When Cs2NaLuF6 (Fm-3m) is calculated with an estimate of Ce³⁺'s light (PBEsol ΔSCF and a learned potential's force constants), the estimated Stokes shift for trivalent cerium is 0.16 eV and the estimated FWHM of each of the two Ce³⁺ emission bands at 300 K is 160 meV.
When lanthanum lutetium oxide (R3c, No. 161) is calculated with an estimate of Ce³⁺'s light (PBEsol ΔSCF and a learned potential's force constants), the estimated Stokes shift for trivalent cerium is 0.70 eV and the estimated FWHM of each of the two Ce³⁺ emission bands at 300 K is 334 meV.